DFT results

When rhombohedral indium gallium nitride (InGaN2) (space group R-3m, no. 166) is calculated with MS2, the calculated widest gap near the Fermi level is 0.518 eV and the calculated gap between filled and empty levels is 0.518 eV. Experiment gives In0.5Ga0.5N (alloy, wurtzite, P63mc) a band gap of 1.75 eV (film, 295 K, optical absorption).
We ran EAM (force field) on orthorhombic intermetallic Ag2CuAl2(001) surface (space group Immm, no. 71) (20.4 Å film) and found that its surface energy is 1.25 J/m².
We ran PET-OMat-S (machine-learned potential) on tetragonal intermetallic PbBi(110) surface (space group P4/mmm, no. 123) (7.5 Å film) and found that its surface energy is 0.28 J/m².
We ran DFT (PBE) on the (100) surface of Ni3Sn (space group Pmmn) (4.3 Å film) and found that its surface energy is 1.32 J/m².
When the (001) face of orthorhombic SrZnO2 (strontium zinc oxide) (space group Pnma, no. 62) (11.3 Å film) is calculated with DFT (PBEsol), the surface energy is 1.04 J/m².
When Pb substituting for Sb in Ge2SbAuTe5 (space group P3m1) (1 in 4) is calculated with rev-vdW-DF2, the density of states within about 0.4 eV of the Fermi level is 0.510 states/eV per atom.
We ran PET-OMat-S (machine-learned potential) on Ga4SbAs3 (space group P-43m) and found that its shear modulus (Hill average) is 35.08 GPa, its Young's modulus (Hill average) is 86.54 GPa, its energy of mixing from GaSb and GaAs in the F-43m structure is 22.48 meV/atom, its Poisson's ratio (Hill average) is 0.234, its Vickers hardness (empirical estimate) is 5.296 GPa and its longitudinal speed of sound in a polycrystal is 4.439 km/s.
When NaAgRe2O8 (space group I-4) is calculated with DFT (PBEsol), the energy of formation is -1.49 eV per atom.
We ran DFT (PBE) on the (010) face of orthorhombic ZrP2 (zirconium diphosphide) (space group Pnma, no. 62) (7.0 Å film) (remark: doubtful) and found that its density of states within about 0.2 eV of the Fermi level is 0.248 states/eV per atom.
When monoclinic TiTaGe2Si2(100) surface (space group C2, no. 5) (4.3 Å film) is calculated with PET-OMAD-S (machine-learned potential), the surface energy is 1.53 J/m².
When trigonal SnSi2Ge (space group P3m1, no. 156) is calculated with PW91 (remark: doubtful: it includes the strain energy of another functional's geometry), the energy of formation is 0.14 eV per atom.
We ran PBEsol+U on the Sn_In defect in triclinic silver zinc indium selenide (AgZn2InSe4) (space group P1, no. 1) (1 in 4) (remark: doubtful) and found that its net spin moment of the cell is 0.499 μB and its largest spin moment on one atom is 0.085 μB.
We ran rVV10 on AlInSe2 (space group P1) (remark: doubtful: the cell and its end members may not have kept one structure) and found that its energy of mixing from InSe and AlSe in the C2/m structure is -8.858 meV/atom.
When tetragonal intermetallic FeCu3(110) surface (space group P4/mmm, no. 123) (3.6 Å film) is calculated with DFT (PBE), the surface energy is 1.60 J/m².
We ran DFT (PBEsol) on the (11-20) surface of AlWRu (space group P3m1) (4.2 Å film) and found that its work function is 4.11 eV.
When the (100) face of tetragonal yttrium iron nickel silicide (YFeNiSi2) (space group I-4m2, no. 119) (7.7 Å film) is calculated with DFT (PBE) (remark: doubtful), the density of states within about 0.2 eV of the Fermi level is 0.768 states/eV per atom.
We ran DFT (PBEsol) on a neutral Fe vacancy in L10 NiFe (space group P4/mmm) (32-atom cell) and found that its density of states within about 0.4 eV of the Fermi level is 0.911 states/eV per atom, its spin polarisation near the Fermi level is -26.63 %, its net spin moment of the cell is 48.44 μB and its largest spin moment on one atom is 2.705 μB.
We ran r2SCAN+D3(BJ) on a sheet of 1T-SnSe2 (space group P-3m1) (2 layers) and found that its cleavage energy is 0.30 J/m².
We ran HSE06@PBE on a sheet of InGaSeTe (space group P3m1) (3 layers) and found that its calculated smallest direct gap is 1.414 eV.
We ran DFT (PBEsol) on Nb3B2 (space group P4/mbm) and found that its density of states within about 0.2 eV of the Fermi level is 0.271 states/eV per atom.
When rhombohedral SnSiC2 (space group R3m, no. 160) is calculated with DFT (PBE), the bulk modulus is 158 GPa.
We ran MS2 on SnHfTi2O8 (space group P3m1) (remark: doubtful) and found that its mean electron mass is 4.71 electron masses.
When a 2D sheet of monoclinic hafnium platinum sulfide (HfPtS4) (space group C2/m, no. 12) (1 layer) is calculated with r2SCAN+D3(BJ), the ionization potential is 6.36 eV.
We ran HSEsol on the P_Se defect in trigonal HfZrS3Se (space group P3m1, no. 156) (1 in 4) and found that its calculated widest gap near the Fermi level is 0.579 eV and its calculated gap between filled and empty levels is 0.000 eV.